r2SCAN meta-GGA predicts that the (2 1 1) face of cubic KBaNb2O6 [Fm-3m] has a work function of 3.1 eV. r²SCAN+rVV10 gives monoclinic AgAuSe2 [C2/m] a net magnetization of 0.0 Bohr magnetons per atom. r²SCAN+rVV10 predicts that the (1 2 0) face of orthorhombic Ag3TaSe2S2 [Pmn21] has a surface formation energy of 0.2 J/m2. r2SCAN meta-GGA predicts that trigonal LiCaMgPTe [P3m1] has a shear modulus G of 34 GPa and a modulus of elasticity in tension of 82 GPa. r2SCAN meta-GGA gives monoclinic CdMn5Al4As4Se6 [Pm] a highest magnetic moment on any atom of 4.25 Bohr magnetons, a magnetic polarization J of 0.00 T and an energy advantage of parallel spin alignment over the best alternative arrangement of -120 meV per magnetic atom. r²SCAN+U gives orthorhombic CsCoO2 [Cmcm] a net magnetization of 0.0 Bohr magnetons per atom. r²SCAN+D4, with independent particles predicts that rhombohedral Hf2C [R-3m] has an Im(ñ) of the film at 248 nm of 1.84 and a real part of the film's complex refractive index at 248 nm of 2.29. r2SCAN meta-GGA gives wurtzite silver bromide a volume of 30 Å^3/atom. Experimentally, AgBr (Fm-3m) has a volume of 24.07 Å³/atom (diffraction). r2SCAN meta-GGA predicts that the (4 1 1) face of cubic Ba3Bi4O12 [Im-3m] has a surface formation energy of 0.8 J/m2. r²SCAN+rVV10 gives the (1 1 0) face of spinel cadmium indium selenide (remark: may be polar) a surface formation energy of 0.6 J/m2. GIPAW in r²SCAN-L, on the structure from r²SCAN gives spinel ZnGa2O4 [Fd-3m] (element: Ga) a mean NMR chemical shift of gallium-71 of 96 ppm and a max. ⁷¹Ga CSA span (Ω) of 66 ppm. r2SCAN meta-GGA gives orthorhombic AgGaTeS [I212121] a mass per unit volume of 5.45 g/cc, a formation energy with respect to competing phases of 36 meV atom⁻¹ and an atomization energy per atom of 3.18 eV atom⁻¹. r2SCAN meta-GGA predicts that orthorhombic Cu5Te4 [Pmm2] has a volume of 23 Å^3/atom. isotropic Eliashberg theory in r²SCAN gives rhombohedral Ti3Nb2C3N2 [R-3m] (spin-orbit: if heavy) a superconducting critical temperature Tc from the isotropic Eliashberg equations of 9.9 K. G0W0 with the Bethe-Salpeter equation (from r²SCAN) predicts that monoclinic (Se4)(SO3F)2 [C2/m] has a computed Eg^opt (G0W0+BSE) of 1.85 eV, a lowest direct exciton energy (G0W0+BSE) of 1.85 eV and a computed binding energy of the exciton associated with the optical gap of 0.74 eV. r2SCAN meta-GGA gives the (10-11) face of hexagonal tungsten phosphide (WP) [P-6m2] a surface formation energy of 2.0 J/m2.